- GeSi2O6 in #21: PET-OMat-S+D3(BJ) (machine-learned potential) atomic volume 15 Å³ per atom
- Ga2InSb3 (gallium indium antimonide) in #156: PBEsol atomic volume 30 Å³ per atom
- Cr4MoN5 (chromium molybdenum nitride) in #187: PBEsol atomic volume 8 Å³ per atom
- ordered InAs0.5Sb0.5 in #156, ε_biax = +2% in the (0001) plane: SevenNet-l3i5 (machine-learned potential) atomic volume 34 Å³ per atom
- TiV2NbO8 (titanium vanadium niobium oxide) in #6, ε_biax = -2% in the (010) plane: PBEsol atomic volume 16 Å³ per atom
- pyrochlore Lu2Hf2O7 in Fd-3m: r2SCAN atomic volume 13 Å³ per atom
- LuInScAlO6 in #146: r2SCAN atomic volume 12 Å³ per atom
- SnGeSi in P3m1: PET-MAD-S 1.6 (machine-learned potential) atomic volume 26 Å³ per atom
- ordered GaP0.5Sb0.5 in #156: PBE atomic volume 25 Å³ per atom
- GeF2 in #62, ε_biax = +1.5% in the (010) plane: LDA atomic volume 14 Å³ per atom [expt.: unstrained GeF2 (P212121): volume 16.73 Å³/atom (diffraction)]
- CsSnBrCl2 perovskite in #123: PBE atomic volume 37 Å³ per atom
- intermetallic NiAgCu2 in #166: MACE-MPA-0 (machine-learned potential) atomic volume 13 Å³ per atom
- beta-Sn: LDA atomic volume 27 Å³ per atom [expt.: volume 27.05 Å³/atom (diffraction)]
- CoSbO4 in #119, ε_biax = +0.8% in the (100) plane: PBE atomic volume 12 Å³ per atom
- CuInSn in I4mm: r2SCAN atomic volume 21 Å³ per atom
- ordered Zr0.5Hf0.5O2 in #115, ε_biax = -1% in the (001) plane: PBE atomic volume 11 Å³ per atom
- Sr2TiRuO6 in I4/m, -3.6% biaxial strain in the (100) plane: MACE-MPA-0 (machine-learned potential) atomic volume 12 Å³ per atom
- intermetallic PtCu4Al2 in #160, uniaxial strain ε = +1.6% along [0001]: PET-OMAD-S (machine-learned potential) atomic volume 13 Å³ per atom
- NiAs-type CrTe in P63/mmc, +2.4% biaxial strain in the (11-20) plane: SevenNet-l3i5 (machine-learned potential) atomic volume 24 Å³ per atom [expt.: unstrained CrTe (P63/mmc): volume 21.31 Å³/atom (diffraction)]
- Sn6C5Ge in #146: PBEsol atomic volume 18 Å³ per atom
- orthorhombic tridymite (SiO2) in #20: SevenNet-0+D3(BJ) (machine-learned potential) atomic volume 15 Å³ per atom [expt.: volume 15.08 Å³/atom (diffraction)]
- Ba2CuTe3 (barium copper telluride) in #174: PBEsol atomic volume 47 Å³ per atom
- intermetallic Pd2AuIn in #225: PET-MAD-S 1.6 (machine-learned potential) atomic volume 17 Å³ per atom
- Ta2I (tantalum iodide) in #12: r2SCAN atomic volume 21 Å³ per atom
- YInN2 (yttrium indium nitride) in #11: PBEsol atomic volume 13 Å³ per atom
- HfZrSe4 in I-4m2, at 3 GPa: PBE atomic volume 25 Å³ per atom
- SnC (tin carbide) in #194: PBE+D3(BJ) atomic volume 22 Å³ per atom
- TiTaC2 in Fd-3m: PBEsol atomic volume 10 Å³ per atom
- BaSrHf2O6 (barium strontium hafnium oxide) in #123, pressurized to 12 GPa: PET-MAD-S 1.6 (machine-learned potential) atomic volume 13 Å³ per atom
- intermetallic PdPb2 in #140: PBE atomic volume 24 Å³ per atom [expt.: volume 22.95 Å³/atom (diffraction)]
- Co3NiSi8 (cobalt nickel silicide) in #65, pressurized to 4 GPa: GFN1-xTB (tight binding) atomic volume 14 Å³ per atom
- Te in Pm-3m, at 3 GPa: LDA atomic volume 29 Å³ per atom [expt.: Te (P3121) at ambient pressure: volume 34.00 Å³/atom (diffraction)]